DFT results

crystal; symmetry; system; functional; remark; result; expt.
PbGeO2; Cm, monoclinic; -; rev-vdW-DF2; -; "ρ_calc 7.376 g/cc; avg. NN distance rNN 2.000 Å; unit-cell edge length a 4.977 Å; cell length b 4.860 Å; unit-cell parameter c 11.62 Å; β angle of the conventional unit cell 92.28 °"; -
TiPtS2Se2; P2/m; -; PBE+D3(BJ); -; "ρ_calc 6.521 g/cc; avg. NN distance rNN 2.456 Å; unit-cell edge length a 5.680 Å; cell length b 3.544 Å; unit-cell parameter c 5.898 Å; β angle of the conventional unit cell 94.19 °"; -
BaPbNb2O6; P4/mmm; -; GGA-PBEsol; -; "ρ_calc 7.795 g/cc; avg. NN distance rNN 2.195 Å; unit-cell edge length a 4.054 Å; unit-cell parameter c 8.120 Å; mean bond length between the Nb site and its 6 nearest neighbours 2.028 Å"; -
zinc-blende AlP; F-43m; +0.5% biaxial strain in the (110) plane; GGA-PBEsol; -; "ρ_calc 2.335 g/cc; avg. NN distance rNN 2.372 Å; minimum distance from P to its nearest neighbors 2.372 Å; maximum distance from P to its first-shell neighbors 2.377 Å; strain perpendicular to the (110) plane -0.324 %"; unstrained AlP (sphalerite, F-43m): density = 2.36 g/cm³ (X-ray density)
Al2CoO4 spinel; -; uniaxial strain ε = -1.2% along [110]; DFT-LDA; -; "ρ_calc 4.595 g/cc; avg. NN distance rNN 1.898 Å; minimum distance from O to its nearest neighbors 1.890 Å; maximum distance from O to its first-shell neighbors 1.920 Å; average transverse strain 0.371 %"; unstrained Al2CoO4 (Fd-3m): density = 4370 kg/m³ (291 K)
Al3In3B2N8; P3m1, trigonal; -; GGA-PBE; -; "ρ_calc 5.082 g/cc; avg. NN distance rNN 1.820 Å; unit-cell edge length a 3.168 Å; unit-cell parameter c 21.01 Å; mean bond length between the Al site and its 4 nearest neighbours 1.920 Å"; -
TiCO4; Cmmm; -; GGA-PBEsol; -; "ρ_calc 4.225 g/cc; avg. NN distance rNN 1.714 Å; unit-cell edge length a 6.120 Å; cell length b 6.171 Å; unit-cell parameter c 2.578 Å; mean bond length between the C site and its 6 nearest neighbours 1.679 Å"; -
PdCoMn; P3m1, trigonal; -; GGA-PBE; -; "ρ_calc 8.987 g/cc; avg. NN distance rNN 2.537 Å; unit-cell edge length a 2.749 Å; unit-cell parameter c 6.219 Å; mean bond length between the Mn site and its 12 nearest neighbours 2.662 Å"; -
FeZrH2; Cmcm, orthorhombic; -; GGA-PBE; -; "ρ_calc 6.808 g/cc; avg. NN distance rNN 1.922 Å; unit-cell edge length a 7.371 Å; cell length b 6.488 Å; unit-cell parameter c 6.083 Å; mean bond length between the Zr site and its 7 nearest neighbours 2.207 Å"; -
FeSi-type CoSi; -; uniaxial strain ε = -1.5% along [110]; GGA-PBEsol; -; "ρ_calc 6.899 g/cc; avg. NN distance rNN 2.289 Å; minimum distance from Si to its nearest neighbors 2.280 Å; maximum distance from Si to its first-shell neighbors 2.723 Å"; unstrained CoSi (P213): density = 6.58 g/cm³
In2Ga2Sb3As; R3m; -; r2SCAN meta-GGA; -; "ρ_calc 5.536 g/cc; avg. NN distance rNN 2.643 Å; unit-cell edge length a 4.407 Å; unit-cell parameter c 43.29 Å; mean bond length between the Sb site and its 4 nearest neighbours 2.728 Å"; -
wurtzite AlN; P63mc, hexagonal; -; GGA-PBEsol; -; "ρ_calc 3.248 g/cc; avg. NN distance rNN 1.893 Å; unit-cell edge length a 3.115 Å; unit-cell parameter c 4.989 Å; mean bond length between the N site and its 4 nearest neighbours 1.896 Å"; density = 3.26 g/cm³ (point group 6mm), a = 3.112 Å (wurtzite, 300 K)
Mn2AlB2 MAB phase; Cmmm; -; GGA-PBE; -; "ρ_calc 5.807 g/cc; avg. NN distance rNN 2.007 Å; unit-cell edge length a 2.893 Å; cell length b 11.07 Å; unit-cell parameter c 2.830 Å; mean bond length between the Mn site and its 6 nearest neighbours 2.146 Å"; a = 2.918, b = 11.038, c = 2.893 Å (orthorhombic Fe2AlB2-type MAB phase, single crystal, on the paper's own axes)
ordered Al0.2Ga0.8As; R3m, rhombohedral; -; GGA-PBE; -; "ρ_calc 4.767 g/cc; avg. NN distance rNN 2.486 Å; unit-cell edge length a 4.063 Å; unit-cell parameter c 49.73 Å; mean bond length between the Al site and its 4 nearest neighbours 2.483 Å"; -
Ta2Ni; Fm-3m, cubic; uniaxial strain ε = +1.6% along [001]; GGA-PBEsol; -; "ρ_calc 13.64 g/cc; avg. NN distance rNN 2.553 Å; minimum distance from Ta to its nearest neighbors 2.553 Å; maximum distance from Ta to its first-shell neighbors 2.553 Å; average transverse strain -0.566 %"; -
Pd4ZrCaP4; C2/m, monoclinic; -; r2SCAN meta-GGA; -; "ρ_calc 7.041 g/cc; avg. NN distance rNN 2.433 Å; unit-cell edge length a 10.70 Å; cell length b 4.007 Å; unit-cell parameter c 8.087 Å; β angle of the conventional unit cell 112.1 °"; -
Ta2LiNaSe6; R3, rhombohedral; -; GGA-PBE; -; "ρ_calc 6.056 g/cc; avg. NN distance rNN 2.528 Å; unit-cell edge length a 6.835 Å; unit-cell parameter c 17.60 Å; mean radius of the first coordination shell around the selenium site 2.677 Å"; -
Pt2CoFe2; I4mm, tetragonal; -; GGA-PBEsol; -; "ρ_calc 14.49 g/cc; avg. NN distance rNN 2.540 Å; unit-cell edge length a 2.717 Å; unit-cell parameter c 17.41 Å; mean bond length between the Pt site and its 10 nearest neighbours 2.661 Å"; -
alpha-AlF3; R-3c, rhombohedral; -; GGA-PBEsol; -; "ρ_calc 3.116 g/cc; avg. NN distance rNN 1.810 Å; unit-cell edge length a 4.976 Å; unit-cell parameter c 12.52 Å; mean bond length between the Al site and its 6 nearest neighbours 1.810 Å"; density = 3.197 g/cm³ (293 K), a = 4.931, c = 12.446 Å (diffraction)
LiGaTaP3; Ama2; -; GGA-PBEsol; -; "ρ_calc 6.098 g/cc; avg. NN distance rNN 2.434 Å; unit-cell edge length a 4.857 Å; cell length b 5.028 Å; unit-cell parameter c 15.63 Å; mean bond length between the Ga site and its 5 nearest neighbours 2.526 Å"; -
GaIn5N6; Pm, monoclinic; -; GGA-PBE; -; "ρ_calc 6.604 g/cc; avg. NN distance rNN 2.107 Å; unit-cell edge length a 6.080 Å; cell length b 3.502 Å; unit-cell parameter c 8.596 Å; β angle of the conventional unit cell 90.07 °"; -
Al6N5P; Cm, monoclinic; -; GGA-PBE; -; "ρ_calc 3.029 g/cc; avg. NN distance rNN 1.943 Å; unit-cell edge length a 11.91 Å; cell length b 3.252 Å; unit-cell parameter c 7.718 Å; β angle of the conventional unit cell 105.4 °"; -
cubic CrN; -; -; GGA-PBEsol; not the ground state; "ρ_calc 6.577 g/cc; avg. NN distance rNN 2.027 Å; unit-cell edge length a 4.055 Å; mean bond length between the Cr site and its 6 nearest neighbours 2.027 Å"; density = 6.1 g/cm³ (NaCl type, X-ray density, X-ray powder diffraction), a = 4.149 Å (face centred cubic)
Sn; Ia-3; -2% uniaxial strain along [001]; GGA-PBEsol; -; "ρ_calc 6.326 g/cc; avg. NN distance rNN 2.842 Å; minimum distance from Sn to its nearest neighbors 2.842 Å; maximum distance from Sn to its first-shell neighbors 2.850 Å; average transverse strain 0.636 %"; unstrained Sn (white, tetragonal, I41/amd): density = 7.31 g/cm³ (298 K)
Sn2SSe; R-3m; -; GGA-PBEsol; -; "ρ_calc 5.823 g/cc; avg. NN distance rNN 2.898 Å; unit-cell edge length a 4.131 Å; unit-cell parameter c 20.17 Å; shortest Sn–X distance (X any atom) 2.877 Å"; -
SnAu3; Fm-3m, cubic; -; r2SCAN meta-GGA; -; "ρ_calc 15.24 g/cc; avg. NN distance rNN 2.928 Å; unit-cell edge length a 6.762 Å; mean bond length between the Sn site and its 8 nearest neighbours 2.928 Å"; -
ordered MoS0.5Se1.5; P3m1, trigonal; -; PBE+D3(BJ); -; "ρ_calc 6.703 g/cc; avg. NN distance rNN 2.485 Å; unit-cell edge length a 3.242 Å; unit-cell parameter c 12.54 Å; mean bond length between the Mo site and its 6 nearest neighbours 2.495 Å"; -
HfZrCrN3; I4mm, tetragonal; -; GGA-PBEsol; -; "ρ_calc 9.285 g/cc; avg. NN distance rNN 2.111 Å; unit-cell edge length a 3.144 Å; unit-cell parameter c 13.16 Å; mean bond length between the Zr site and its 6 nearest neighbours 2.229 Å"; -
CuMn3F8; P2/m, monoclinic; -; GGA-PBEsol; -; "ρ_calc 4.281 g/cc; avg. NN distance rNN 2.011 Å; unit-cell edge length a 4.776 Å; cell length b 3.250 Å; unit-cell parameter c 9.504 Å; β angle of the conventional unit cell 90.15 °"; -
InYOSe; R3m, rhombohedral; -; GGA-PBEsol; -; "ρ_calc 5.489 g/cc; avg. NN distance rNN 2.520 Å; unit-cell edge length a 3.705 Å; unit-cell parameter c 22.80 Å; mean bond length between the In site and its 6 nearest neighbours 3.270 Å"; -
GeC; P63/mmc, hexagonal; -; GGA-PBEsol; -; "ρ_calc 6.720 g/cc; avg. NN distance rNN 2.188 Å; unit-cell edge length a 3.047 Å; unit-cell parameter c 5.203 Å; shortest Ge–X distance (X any atom) 2.188 Å"; -
GeBiSbSe4; I-4m2, tetragonal; -; GGA-PBEsol; -; "ρ_calc 6.478 g/cc; avg. NN distance rNN 2.806 Å; unit-cell edge length a 5.709 Å; unit-cell parameter c 11.31 Å; mean radius of the first coordination shell around the selenium site 2.851 Å"; -